Simulation summary

Within BLYP, PbVO2(SeO3)F (Pbca) is found to have a volume per atom of 16.1 Å³/atom. Experimentally, it has a volume of 14.46 Å³/atom (293 K, diffraction). Within LAK, α-Zr is found to have a volume per atom of 24.9 Å³/atom. Experimentally, it has a volume of 23.28 Å³/atom (diffraction). Within r2SCAN, jeppeite (K2Ti6O13) is found to have a volume per atom of 12.7 Å³/atom. In experiments on it, the volume is 12.73 Å³/atom (diffraction). cubic LaH2 was studied in BEEF-vdW, where its volume per atom equals 15.3 Å³/atom. In experiments on it, the volume is 15.17 Å³/atom (diffraction). cubic Laves phase GdAl2 was studied in RPBE, where its volume per atom equals 21.2 Å³/atom. Within r2SCAN, monoclinic Cu2GeS3 is found to have a volume per atom of 18.4 Å³/atom. Fe3Al2Si4 (Cmcm) was studied in revPBE+D3, where its volume per atom equals 11.9 Å³/atom. As measured, it has a volume of 12.81 Å³/atom (293 K, diffraction). Within BLYP, antifluorite Mg2Sn (Fm-3m) is found to have a volume per atom of 27.2 Å³/atom. Experiment gives Mg2Sn (Fm-3m) a volume of 25.80 Å³/atom (diffraction).